Calculated properties

formula & space group & method & remark & result & experiment \\
\hline
Mn$_2$O$_3$ & R-3, rhombohedral & r²SCAN+U & - & dE_g/dP -3.3 meV/GPa; computed dE_g/d ln V 0.57 eV; computed logarithmic volume derivative of the minimum direct bandgap 0.59 eV; d ln M/d ln V 0.33; incompressibility K 175 GPa & Mn2O3 (Ia-3): bulk modulus = 169.1 GPa (powder, synchrotron X-ray diffraction in a diamond anvil cell) \\
Sc$_2$Au$_2$Zn$_{15}$ & R-3m, rhombohedral & DFT-r2SCAN & - & hyperbolic window width 0.00 eV; average imaginary part of the interband relative permittivity (800–2500 nm) 50 & - \\
CaIrZn$_2$ & Cmcm, orthorhombic & DFT-r2SCAN & - & Fermi-level density of states g(E$_F$) in the presence of SOC 0.47 per eV per atom; cohesive energy E$_c$ including the spin-orbit interaction 3.23 eV atom⁻¹ & - \\
Rb$_2$AgAuCl$_6$ & I4/mmm, tetragonal & r²SCAN+rVV10 & - & E_above_hull 0.0 meV atom⁻¹; cohesive energy E$_c$ 2.97 eV atom⁻¹; density ρ 4.18 g/cm^3; spin-orbit-corrected formation energy per atom -1.326 eV atom⁻¹ & - \\
V$_3$Mo$_3$Ru & P2$_1$/m, monoclinic & DFT-r2SCAN & - & ⟨V$_{Bader}$⟩(V) 10.8 Å^3; ⟨V$_{Bader}$⟩(Mo) 16.1 Å^3; ⟨V$_{Bader}$⟩(Ru) 19.0 Å^3 & - \\
KGdBeSe$_3$ & Cmcm, orthorhombic & r²SCAN+rVV10 & - & electric field gradient V$_{zz}$ at K 0.45 ×10²¹ V/m²; quadrupole asymmetry parameter for potassium 0.54; K NQCC (absolute value) 0.661 MHz; highest ν$_{NQR}$(K) 0.346 MHz; electric field gradient V$_{zz}$ at Gd 8.39 ×10²¹ V/m²; quadrupole asymmetry parameter for gadolinium 0.27 & - \\
Zn$_2$MnS$_3$ & Cc, monoclinic & DFT-r2SCAN & - & maximum integrated spin magnetization within an atomic sphere 4.15 Bohr magnetons; energy by which the best altermagnetic configuration is favored over the best non-altermagnetic one -2.1 meV per magnetic atom & - \\
Mn$_2$Al$_3$ & I4/mmm, tetragonal & DFT-r2SCAN & metallic, and in good metals electrons carry most of the heat & B/G ratio 1.54; longitudinal elastic wave velocity (v$_l$) 6.74 km/s; shear sound velocity 3.97 km/s; average sound velocity 4.40 km/s; Θ$_D$ 541 K; κ$_{ph}$,min 1.4 W m-1 K-1 & - \\
francisite-type BiCu$_3$O$_2$(SeO$_3$)$_2$Br & - & r²SCAN with spin–orbit coupling & - & orbital moment per Br atom (M ∥ c) 0.004 Bohr magnetons; Br orbital moment for magnetization along the b axis 0.003 Bohr magnetons & - \\
Tl$_3$As$_2$F$_9$ & P-3m1, trigonal & DFT-r2SCAN & - & conduction-band density-of-states effective mass 2.1 m_0; effective density of states in the conduction band at 300 K 7.7e+19 cm^-3; energy separation to the next conduction band 0.37 eV; hole mass 1.2 m_0; m*$_{DOS}$,h 1.3 m_0; effective density of states in the valence band at 300 K 3.6e+19 cm^-3 & - \\
Rb6VCl8 & Fm-3m & r²SCAN+U+rVV10 & - & valence band edge splitting ΔE$_v$ between spin channels 2.40 eV; E$_{CBM}$(opposite spin) − E$_{CBM}$ 0.09 eV & - \\
CaGaGe & Imm2, orthorhombic & DFT-r2SCAN & - & average imaginary part of the interband relative permittivity (800–2500 nm) 20 & - \\
Ti$_6$MnRu$_5$ & Immm, orthorhombic & DFT-r2SCAN & - & average imaginary part of the interband relative permittivity (800–2500 nm) 12 & - \\
Rb$_4$KHg$_3$F$_{12}$ & Im-3m, cubic & DFT-r2SCAN & - & net spin moment 0.1 μ_B/atom & - \\
Ti$_3$Ge$_2$ & P4/mbm, tetragonal & DFT-r2SCAN & - & volume 16 Å^3/atom & - \\
SrMnIrO$_6$ & P312, trigonal & r²SCAN+U & - & magnitude of the spin contribution to the manganese magnetic moment in the presence of SOC 2.58 Bohr magnetons; magnitude of the spin contribution to the iridium magnetic moment in the presence of SOC 1.03 Bohr magnetons; magnitude of the spin contribution to the oxygen magnetic moment in the presence of SOC 0.19 Bohr magnetons & - \\
Nb$_{14}$MoZn & P4/mmm, tetragonal & DFT-r2SCAN & - & ⟨V$_{Bader}$⟩(Nb) 17.6 Å^3; ⟨V$_{Bader}$⟩(Mo) 19.0 Å^3; ⟨V$_{Bader}$⟩(Zn) 17.2 Å^3 & - \\
La$_3$LuBeS$_7$ & P6$_3$, hexagonal & DFT-r2SCAN & - & G 31.6 GPa; modulus of elasticity 79.1 GPa; Poisson's ratio σ 0.25; density ρ 4.82 g/cm^3; incompressibility K 53.3 GPa; universal elastic anisotropy (A$_U$) 0.05 & - \\
Sr$_{12}$Ti$_8$O$_{27}$ & P-1, triclinic & r²SCAN+U & - & effective hole mass m$_h$ parallel to [110] 0.40 m_0; hole effective mass at 9° from [1−10] 5.5 m_0 & - \\
Na$_2$SrHgBr$_6$ & R3, rhombohedral & r²SCAN+rVV10 & - & volume 31 Å^3/atom & - \\
Cu(NO$_3$)$_2$ & Pmn2$_1$, orthorhombic & DFT-r2SCAN & - & conduction-band density-of-states effective mass 11 m_0; effective density of states in the conduction band at 300 K 9.1e+20 cm^-3; energy separation to the next conduction band of the same spin 0.00 eV; hole mass 3.4 m_0; m*$_{DOS}$,h 3.2 m_0; effective density of states in the valence band at 300 K 1.5e+20 cm^-3 & - \\
KCuThSeS2 & Cmcm & r²SCAN+rVV10 & - & volume 26 Å^3/atom & - \\
Mn$_2$As$_3$ & C2/m, monoclinic & DFT-r2SCAN & - & Mn 3d projected DOS at the Fermi level (states/eV per Mn atom) 0.21; As 4s projected DOS at the Fermi level (states/eV per As atom) 0.028; As 4p projected DOS at the Fermi level (states/eV per As atom) 0.27 & - \\
CsIrWO$_6$ & Imma, orthorhombic & DFT-r2SCAN & - & volume 15 Å^3/atom & - \\
K$_2$MnTiS$_4$ & Fddd, orthorhombic & r²SCAN+rVV10 & - & electric field gradient V$_{zz}$ at S 2.06 ×10²¹ V/m²; quadrupole asymmetry parameter for sulfur 0.14; S NQCC (absolute value) 3.46 MHz; highest ν$_{NQR}$(S) 1.74 MHz & - \\
YSc3As4 & Cmmm & DFT-r2SCAN & - & bulk modulus K 88 GPa & - \\
PtScF6 & P-1 & DFT-r2SCAN & - & Pt 5d orbital occupancy per atom 7.8; occupied Pt 5d band center relative to the valence band maximum -2.79 eV; Sc 3d orbital occupancy per atom 1.0; occupied Sc 3d band center relative to the valence band maximum -4.90 eV; F 2p orbital occupancy per atom 5.6; occupied F 2p band center relative to the valence band maximum -4.52 eV & - \\
Cu$_2$HgS & I-42d, tetragonal & DFT-r2SCAN & - & conduction-band density-of-states effective mass 0.84 m_0; effective density of states in the conduction band at 300 K 1.9e+19 cm^-3; energy separation to the next conduction band 0.53 eV; hole mass 0.86 m_0; m*$_{DOS}$,h 2.5 m_0; effective density of states in the valence band at 300 K 1e+20 cm^-3 & - \\
RbGdFeO$_3$ & P2$_1$/m, monoclinic & r²SCAN+U & - & electron m* (∥ b) 0.54 m_0; electron effective mass m$_e$* at 27° to [101] 0.64 m_0; electron effective mass m$_e$* at 7° to [10−1] 0.66 m_0 & - \\
Dy$_2$Pd$_2$Pb & P4/mbm, tetragonal & DFT-r2SCAN & - & Dy 5d orbital occupancy per atom 2.0; Dy 5d-band center vs. E$_F$ (occupied states) -2.57 eV; Pd 4d orbital occupancy per atom 9.3; Pd 4d-band center vs. E$_F$ (occupied states) -3.45 eV; Pb 6s orbital occupancy per atom 1.5; Pb 6s-band center vs. E$_F$ (occupied states) -8.93 eV & - \\
Sr$_3$Ca$_2$Ag & P-1, triclinic & DFT-r2SCAN & - & electric field gradient V$_{zz}$ at Ag -4.13 ×10²¹ V/m²; quadrupole asymmetry parameter for silver 0.19 & - \\
Sr2TaN3 & C2/c & DFT-HSE06 & - & computed minimum direct energy gap 3.56 eV; computed E$_g$^SOC 3.51 eV; computed min. direct gap (incl. SOC) 3.55 eV & - \\